Simulation summary

Cs1 I5 Pb1 Sn1 (Fmmm, #69), +0.5% uniaxial strain along [010]
functional: PBE0@PBE
calculated direct band gap: 3.332 eV

Mn2 Pd1 Zn1 (P4/mmm, #123), on the lattice of Mn2AuZn
functional: RPBE
net spin moment: 2.01 μ_B/atom

MoSiC2 (P3m1), +1.6% biaxial strain in the (10-10) plane
functional: DFT (LDA)
near-Fermi-level density of states (DOS, window half-width ≈ 0.2 eV): 0.413 states/eV per atom
strain energy E_s: 7.228 meV atom⁻¹
average in-plane stress (σ_xx + σ_yy)/2 (tensile > 0): 7.035 GPa

Cd1 O6 Sn2 Zn1 (R3, #146)
functional: DFT-PBEsol
m_h* (harmonic average over directions): 2.376 m0
Voigt–Reuss–Hill shear modulus: 44.95 GPa
polycrystalline Young's modulus (Hill): 122.5 GPa
second-order elastic constant C11: 276.1 GPa
second-order elastic constant C12: 143.6 GPa

Ni2 Pd1 Pt1 (C2/m, #12)
functional: SevenNet-l3i5 (machine-learned potential)
remark: without LO-TO splitting
highest phonon wavenumber at q = 0 (without LO–TO splitting): 246 cm^-1

NbSi5C3Ge3 (P3m1), +3.6% biaxial strain in the (0001) plane
functional: GFN1-xTB (tight binding)
cell volume per atom: 17.3 A^3/atom

As1 Cu1 N2 (I-42d, #122)
functional: PET-MAD-S 1.6 (machine-learned potential)
second-order elastic constant C44: 99.28 GPa
polycrystalline Poisson's ratio ν (Hill average): 0.299
polycrystalline longitudinal elastic wave velocity v_l: 6.496 km/s
polycrystalline shear wave velocity: 3.480 km/s
Debye characteristic temperature from elastic data: 520.2 K

Al4 As2 P1 Sb1 (P3m1, #156)
functional: SevenNet-0 (machine-learned potential)
formation energy from the elements: -0.42 eV per atom

Cl2 F1 P1 Y2 (Pmmm, #47)
functional: DFT-PBEsol
formation energy from the elements: -2.05 eV per atom

Pt2 Sc1 Ti1 (Amm2, #38)
functional: MACE-MPA-0 (machine-learned potential)
formation energy from the elements: -1.03 eV per atom

In2 S1 Se1 (P3m1, #156), at 6 GPa
functional: PBE+D3(BJ)
lattice parameter a: 3.812 angstrom
c lattice constant: 15.40 angstrom
ρ_calc: 5.839 g cm⁻³
average nearest-neighbor distance ⟨d_NN⟩: 2.543 angstrom
shortest S nearest-neighbour distance: 2.494 angstrom
longest S bond length in the first coordination shell: 2.494 angstrom

33R-carborundum, -1.6% uniaxial strain along [0001]
functional: DFT-HSE06
calculated direct band gap: 4.125 eV
observed: unstrained SiC (cubic, F-43m): smallest direct gap 6.0 eV (300 K)

Ba2 O6 Ti1 Zr1 (P4mm, #99)
functional: DFT-PBEsol
formation energy from the elements: -3.28 eV per atom

C2 Ge1 Si1 (R3m, #160)
functional: HSE06@PBE
calculated direct band gap: 2.151 eV

zinc metasilicate (Imm2, #44), -1.2% biaxial strain in the (100) plane
functional: DFT-PBEsol
longest O bond length in the first coordination shell: 2.021 angstrom
strain perpendicular to the (100) plane: 0.636 %

Pb1 Ru4 Si1 (P-6m2, #187)
functional: DFT-PBE
formation energy from the elements: 0.40 eV per atom

Hg1 Te2 Zn1 (P3m1, #156)
functional: MACE-MPA-0+D3(BJ) (machine-learned potential)
cell volume per atom: 31.8 A^3/atom

Ga1 In1 Se1 Te1 (P-6m2, #187), +3.6% uniaxial strain along [11-20]
functional: SevenNet-0+D3(BJ) (machine-learned potential)
strain energy E_s: 3.137 meV atom⁻¹
uniaxial stress (tension positive): 0.968 GPa

baddeleyite-type hafnium(IV) oxide, +0.5% biaxial strain in the (010) plane
functional: DFT (LDA)
remark: doubtful
m_h* (harmonic average over directions): 2.422 m0

Br1 Cs2 I1 O6 (Cm, #8), -1% biaxial strain in the (001) plane
functional: DFT-PBEsol
lattice parameter a: 6.477 angstrom
lattice constant b: 6.391 angstrom
c lattice constant: 9.374 angstrom
ρ_calc: 4.868 g cm⁻³
average nearest-neighbor distance ⟨d_NN⟩: 2.033 angstrom
shortest O nearest-neighbour distance: 1.678 angstrom

zinc telluride
functional: DFT (LDA)
cell volume per atom: 26.6 A^3/atom
observed: volume 28.08 Å³/atom (diffraction)

SbBN2 (C2/m)
functional: LAK
remark: doubtful: it includes the strain energy of another functional's geometry
formation energy from the elements: -0.10 eV per atom

AgCuPt (P3m1)
functional: PW91
cell volume per atom: 15.2 A^3/atom

InAlPSb (R3m), +1% biaxial strain in the (0001) plane
functional: DFT-PBE
near-Fermi-level density of states (DOS, window half-width ≈ 0.2 eV): 0.076 states/eV per atom
strain energy E_s: 1.784 meV atom⁻¹
average in-plane stress (σ_xx + σ_yy)/2 (tensile > 0): 1.007 GPa

anhydrous beryllium sulfate (F-43m, #216)
functional: DFT-PBE
lattice parameter a: 7.134 angstrom
ρ_calc: 1.922 g cm⁻³
average nearest-neighbor distance ⟨d_NN⟩: 1.496 angstrom
observed: BeSO4 (I-4): density 2.4 g/cm³ (298 K)

manganese thiophosphate (C2/m, #12), +1.5% uniaxial strain along [010], other dimensions held
functional: DFT (LDA)
net spin moment: 0.00 μ_B/atom

C2 Co3 Fe3 Mg2 (P-4m2, #115)
functional: DFT-PBEsol
formation energy from the elements: -0.07 eV per atom

rock-salt ScN (Fm-3m), +1.5% uniaxial strain along [001]
functional: DFT-PBEsol
ρ_calc: 4.338 g cm⁻³
average nearest-neighbor distance ⟨d_NN⟩: 2.230 angstrom
shortest Sc nearest-neighbour distance: 2.230 angstrom
longest Sc bond length in the first coordination shell: 2.270 angstrom
strain averaged over the two transverse directions: -0.290 %
observed: unstrained ScN (Fm-3m): density 4.298 g/cm³ (X-ray)

Cl4 Cu1 Sb1 (P2/m, #10)
functional: DFT (LDA)
K_0: 40 GPa

C1 Si1 V1 Zr1 (R3m, #160)
functional: DFT-r2SCAN
calculated VBM–CBM gap: 0.00 eV

N5 Sc4 Y1 (R-3m, #166), +1.6% biaxial strain in the (10-10) plane
functional: DFT-PBEsol
strain perpendicular to the (10-10) plane: -0.770 %

Ga1 N3 Sc2 (P-3m1, #164), +1% biaxial strain in the (0001) plane
functional: GW (G₀W₀@PBE)
calculated VBM–CBM gap: 1.73 eV